Simulation summary

DFT-PBEsol predicts that a (10-10)-oriented surface of manganese aluminum oxide Mn<sub>2</sub>AlO<sub>6</sub> (P-31m, no. 162) (8.1 Å thin film) has a near-Fermi-level density of states (DOS, window half-width ≈ 0.2 eV) of 0.325 states/eV per atom, a spin polarization near E<sub>F</sub> of 95.01 % and a maximum local spin moment of 2.337 μ_B. rev-vdW-DF2 predicts that Sc3Au2Cu (P4/mmm) has a near-Fermi-level density of states (DOS, window half-width ≈ 0.2 eV) of 0.767 states/eV per atom. DFT-PBEsol predicts that a (110)-oriented surface of Ru-Ir-Cu-Al compound RuIrCuAl (P4mm, no. 99) (6.1 Å thin film) has a near-Fermi-level density of states (DOS, window half-width ≈ 0.2 eV) of 1.024 states/eV per atom. LDA+U predicts that PrAu2In (Fm-3m) (remark: doubtful: the cells may be in different spin or electronic states, so their differences needn't come from the stated change) has a near-Fermi-level density of states (DOS, window half-width ≈ 0.2 eV) of 1.991 states/eV per atom, a spin polarization near E<sub>F</sub> of 79.07 % and a maximum local spin moment of 2.022 μ_B. DFT (LDA) gives a (110)-oriented surface of Ta-Pt compound TaPt (P4/mmm, no. 123) (13.8 Å thin film) a near-Fermi-level density of states (DOS, window half-width ≈ 0.2 eV) of 0.813 states/eV per atom. r²SCAN+SOC gives the (100) surface of CaPdCuGa2 (I-4m2) (8.5 Å film) (remark: doubtful) a near-Fermi-level density of states (DOS, window half-width ≈ 0.2 eV) of 0.432 states/eV per atom. DFT-r2SCAN gives a thin (100)-oriented layer of SrSiAs<sub>2</sub>O<sub>8</sub> (~12 Å thick, indexed on the ordered crystal's axes, outermost O replaced by S) a near-Fermi-level density of states (DOS, window half-width ≈ 0.2 eV) of 0.351 states/eV per atom. vdW-DF gives a (100) film of HfAgZn (about 8 Å thick (on the ordered crystal's own axes), with Au for the outermost Ag) a near-Fermi-level density of states (DOS, window half-width ≈ 0.2 eV) of 0.837 states/eV per atom. DFT (LDA) gives a (001)-oriented surface of hafnium titanium nitride HfTiN<sub>2</sub> (I4<sub>1</sub>/amd, no. 141) (6.5 Å thin film) a near-Fermi-level density of states (DOS, window half-width ≈ 0.2 eV) of 0.412 states/eV per atom. DFT-HSE06 predicts that the Mg-Zn-In compound Mg<sub>4</sub>ZnIn<sub>5</sub> (P4/mmm, no. 123) has a near-Fermi-level density of states (DOS, window half-width ≈ 0.2 eV) of 0.318 states/eV per atom. DFT-PBEsol gives a (110)-oriented surface of Y-Sc compound YSc<sub>8</sub> (I4/mmm, no. 139) (6.9 Å thin film) a near-Fermi-level density of states (DOS, window half-width ≈ 0.2 eV) of 2.756 states/eV per atom. DFT-HSE06 gives a (311)-oriented surface of Pt-Al compound Pt<sub>3</sub>Al (Pm-3m, no. 221) (4.7 Å thin film) a near-Fermi-level density of states (DOS, window half-width ≈ 0.2 eV) of 0.337 states/eV per atom. DFT-r2SCAN gives the Ca-Mn-Bi compound CaMn<sub>2</sub>Bi<sub>2</sub> (P2<sub>1</sub>/m, no. 11) (remark: not the ground state) a near-Fermi-level density of states (DOS, window half-width ≈ 0.2 eV) of 0.533 states/eV per atom, a spin polarization near E<sub>F</sub> of -15.90 % and a maximum local spin moment of 3.880 μ_B. Experimentally, CaMn2Bi2 (trigonal CaAl2Si2-type, P-3m1) has an ordered moment of 3.85 μB (for Mn, neutron diffraction). vdW-DF-cx gives a (0001) film of Au3Cu (about 12 Å thick ({0001} on the underlying hexagonal axes)) (remark: doubtful) a near-Fermi-level density of states (DOS, window half-width ≈ 0.2 eV) of 0.339 states/eV per atom. SCAN+rVV10 predicts that a (100)-oriented surface of titanium vanadium tungsten nitride TiV<sub>2</sub>WN<sub>2</sub> (Imm2, no. 44) (5.9 Å thin film) has a near-Fermi-level density of states (DOS, window half-width ≈ 0.2 eV) of 0.873 states/eV per atom. DFT-PBEsol gives a (101)-oriented surface of Ti-Ru compound Ti<sub>3</sub>Ru<sub>2</sub> (P4/mmm, no. 123) (9.0 Å thin film) a near-Fermi-level density of states (DOS, window half-width ≈ 0.2 eV) of 0.866 states/eV per atom. r²SCAN+SOC gives a (100)-oriented surface of Rh-Cu compound RhCu<sub>5</sub> (Cmmm, no. 65) (3.7 Å thin film) (remark: doubtful) a near-Fermi-level density of states (DOS, window half-width ≈ 0.2 eV) of 0.584 states/eV per atom. DFT-PBEsol predicts that a (110)-oriented surface of Mg-Sc-Ni compound Mg<sub>3</sub>ScNi<sub>4</sub> (P4/mmm, no. 123) (6.5 Å thin film) has a near-Fermi-level density of states (DOS, window half-width ≈ 0.2 eV) of 0.597 states/eV per atom. optB88-vdW predicts that a thin (11-20)-oriented layer of barium nickel fluoride BaNiF<sub>6</sub> (thickness of about 11 Å, with substitution of the outermost F by Br) has a near-Fermi-level density of states (DOS, window half-width ≈ 0.2 eV) of 0.456 states/eV per atom, a spin polarization near E<sub>F</sub> of -16.21 % and a maximum local spin moment of 1.736 μ_B. DFT-HSE06 predicts that the (11-20) AlTi<sub>4</sub>SiN<sub>2</sub> surface (P-6m2, no. 187) (5.9 Å thin film) has a near-Fermi-level density of states (DOS, window half-width ≈ 0.2 eV) of 0.371 states/eV per atom. DFT-HSE06 predicts that a (100) film of CoCu2Al4 (about 12 Å thick (on the ordered crystal's own axes), with Sn for the outermost Al) has a near-Fermi-level density of states (DOS, window half-width ≈ 0.2 eV) of 0.383 states/eV per atom. DFT (LDA) predicts that a (110)-oriented surface of Ta-Pd compound TaPd (P4/mmm, no. 123) (11.8 Å thin film) has a near-Fermi-level density of states (DOS, window half-width ≈ 0.2 eV) of 0.905 states/eV per atom. DFT-PBEsol predicts that a (101)-oriented surface of Y-Cu-Zn compound Y<sub>3</sub>CuZn<sub>2</sub> (P4/mmm, no. 123) (9.9 Å thin film) has a near-Fermi-level density of states (DOS, window half-width ≈ 0.2 eV) of 0.988 states/eV per atom. DFT-r2SCAN predicts that the (010) surface of La3PSe2 (C2/m) (19.1 Å film) has a near-Fermi-level density of states (DOS, window half-width ≈ 0.2 eV) of 0.488 states/eV per atom. r²SCAN-L gives a (001)-oriented surface of barium silver oxide Ba<sub>2</sub>AgO<sub>4</sub> (I4/mmm, no. 139) (19.3 Å thin film) a near-Fermi-level density of states (DOS, window half-width ≈ 0.2 eV) of 0.272 states/eV per atom. DFT-PBEsol predicts that a (110)-oriented surface of Mg-La compound MgLa<sub>2</sub> (P4/mmm, no. 123) (7.9 Å thin film) has a near-Fermi-level density of states (DOS, window half-width ≈ 0.2 eV) of 1.182 states/eV per atom. vdW-DF2 predicts that a (110) film of SrMgLaIn (about 14 Å thick) has a near-Fermi-level density of states (DOS, window half-width ≈ 0.2 eV) of 0.972 states/eV per atom. HISS gives a (10-10)-oriented surface of Pt-Ni-Al compound PtNi<sub>2</sub>Al<sub>3</sub> (P-3m1, no. 164) (10.8 Å thin film) a near-Fermi-level density of states (DOS, window half-width ≈ 0.2 eV) of 0.344 states/eV per atom. DFT-r2SCAN predicts that the (010) surface of V4Ni2P3 (Amm2) (20.9 Å film) has a near-Fermi-level density of states (DOS, window half-width ≈ 0.2 eV) of 0.732 states/eV per atom. DFT-PBEsol predicts that the Mg-Hf-Pt-Zn compound MgHf<sub>2</sub>Pt<sub>4</sub>Zn (R-3m, no. 166) has a near-Fermi-level density of states (DOS, window half-width ≈ 0.2 eV) of 0.489 states/eV per atom. DFT (LDA) predicts that a thin (110)-oriented layer of zirconium telluride ZrTe (slab thickness of about 10 Å) has a near-Fermi-level density of states (DOS, window half-width ≈ 0.2 eV) of 0.880 states/eV per atom. DFT-HSE06 predicts that a (110) film of TiV5 (about 14 Å thick ({211} on the underlying cubic axes), with Nb for the outermost V) has a near-Fermi-level density of states (DOS, window half-width ≈ 0.2 eV) of 0.958 states/eV per atom.